Calculated properties

r²SCAN gives cubic Pd3CoSi8 in Pm-3m, #221 a density of states within about 0.4 eV of the Fermi level of 0.220 states/eV per atom.
HSE gives monoclinic W2O2ClF5 in C2/m, #12 a density of states within about 0.4 eV of the Fermi level of 0.373 states/eV per atom.
r2SCAN+D3(BJ) predicts that trigonal Mo3ZrS6Te2 in P3m1, #156 has a density of states within about 0.4 eV of the Fermi level of 0.211 states/eV per atom, a shear modulus (Hill average) of 28.36 GPa, a Young's modulus (Hill average) of 71.67 GPa, an elastic constant C11 of 164.7 GPa, an elastic constant C12 of 57.23 GPa and an elastic constant C13 of 11.15 GPa.
AM05 predicts that orthorhombic AlFeCr2 in Pmmm, #47 has a density of states within about 0.4 eV of the Fermi level of 1.136 states/eV per atom and a largest spin moment on one atom of 0.000 μB.
Experimentally, FeO (Fm-3m) has an ordered moment of 4.03 μB (for Fe, for the composition Fe₀.₉₉O, at 8 K, by neutron diffraction, on a powder). AM05 gives orthorhombic ferrous oxide (FeO) in Cmc2_1, #36 (at the lattice parameters of CoO) a density of states within about 0.4 eV of the Fermi level of 1.194 states/eV per atom and a largest spin moment on one atom of 3.372 μB.
mBEEF gives triclinic ordered Sr0.5Ca0.5Sb2 in P-1, #2 (+1% isotropic strain within the (001) plane) (remark: doubtful) a density of states within about 0.4 eV of the Fermi level of 0.249 states/eV per atom.
SCAN predicts that Hg2Sn4Se5Te in P3m1 has a density of states within about 0.4 eV of the Fermi level of 0.364 states/eV per atom.
r²SCAN predicts that La6AsP3Se2 in C2 has a density of states within about 0.4 eV of the Fermi level of 0.334 states/eV per atom.
HSE gives monoclinic WTaNb4 in P2/m, #10 a density of states within about 0.4 eV of the Fermi level of 0.988 states/eV per atom and a highest zone-centre vibration of the computed cell of 216.1 cm⁻¹.
vdW-DF3-opt2 gives monoclinic GaAlLaCaSi2 in C2/m, #12 a density of states within about 0.4 eV of the Fermi level of 0.438 states/eV per atom.
HSE12s gives tetragonal PbZrY in P4/nmm, #129 a density of states within about 0.4 eV of the Fermi level of 0.588 states/eV per atom.
LDA predicts that tetragonal W4La2SiGe3C2 in I4mm, #107 has a density of states within about 0.4 eV of the Fermi level of 0.477 states/eV per atom.